DFT results

crystal & symmetry & method & mean atomic volume [A^3/atom] & experimental value \\
\hline
CoSc3Si2 & Pnma & r²SCAN & 17.8 & - \\
In4Ni6Rb & P-3m1 & r²SCAN+rVV10 & 18.1 & - \\
GeSc2Se & R-3m & HSE06 & 20.9 & - \\
MnNi2Pt3 & Pmmm & r²SCAN & 13.6 & - \\
Mg3Rh4Hg2H & I4/mmm & r²SCAN & 14.8 & - \\
O28RuTa3Y12 & P2 & r²SCAN & 13.2 & - \\
AlGa2Ni3 & Cmmm & r²SCAN & 11.8 & - \\
Ge3O32RhSbSn11 & Fmm2 & r²SCAN & 11.4 & - \\
Al2CdTe4 & Pmn21 & r²SCAN+rVV10 & 32.2 & - \\
BGe4Ni12Te7 & R3m & r²SCAN & 18.7 & - \\
Be2CaN2 & I4/mcm & r²SCAN & 10.6 & - \\
AsCaPd & I41md & r²SCAN+rVV10 & 21.1 & - \\
Fe2Ir3 & R-3m & r²SCAN & 13.5 & - \\
CsS4Y3 & R-3m & r²SCAN+rVV10 & 24.5 & - \\
AlLiSi2Y4 & Pmm2 & r²SCAN & 23.6 & - \\
V2Sb & I4/mmm & r²SCAN & 18.3 & - \\
BaGeRu2Sc3 & I4/mmm & r²SCAN & 22.8 & - \\
PdPt5 & P-3m1 & r²SCAN & 15.3 & - \\
As2Mg2Te2Zn3 & P-421m & r²SCAN+rVV10 & 25.3 & - \\
Ba2CaMoO6 & I4/m & r²SCAN & 14.8 & Ba2CaMoO6 (Fm-3m): volume 14.71 Å³/atom (diffraction) \\
GdMg11FeSi11O36 & Pm & HSEsol & 8.2 & - \\
Pt5AgP & P4/mmm & r²SCAN & 15.5 & - \\
Ga2Zr & Imma & r²SCAN & 17.4 & Ga2Zr (Cmmm): volume 17.69 Å³/atom (diffraction) \\
AcN2 & C2/c & r²SCAN & 16.1 & - \\